How well do first-principles methods describe SrBr2 (Pnma)?

### Volume
| source | value | notes |
|---|---|---|
| experiment | 37.65 Å³/atom | diffraction |
| DFT (PBEsol) | 33.76 Å³/atom | calculated |
| TM | 34.01 Å³/atom | calculated |
| DFT-LDA | 31.68 Å³/atom | calculated |
| the RPA on the volume (on PBEsol's orbitals) | 34.15 Å³/atom | calculated |
| PET-OMAD-S+D3(BJ) (machine-learned potential) | 31.83 Å³/atom | calculated |
| r2SCAN meta-GGA | 35.16 Å³/atom | calculated |
| DFT (PBE) | 36.27 Å³/atom | calculated |
| r2SCAN+D3(BJ) | 34.26 Å³/atom | calculated |
| PET-OMat-S (machine-learned potential) | 36.39 Å³/atom | calculated |
| HSE06 hybrid DFT | 35.7 Å³/atom | calculated |
| r2SCAN+rVV10 | 34.08 Å³/atom | calculated |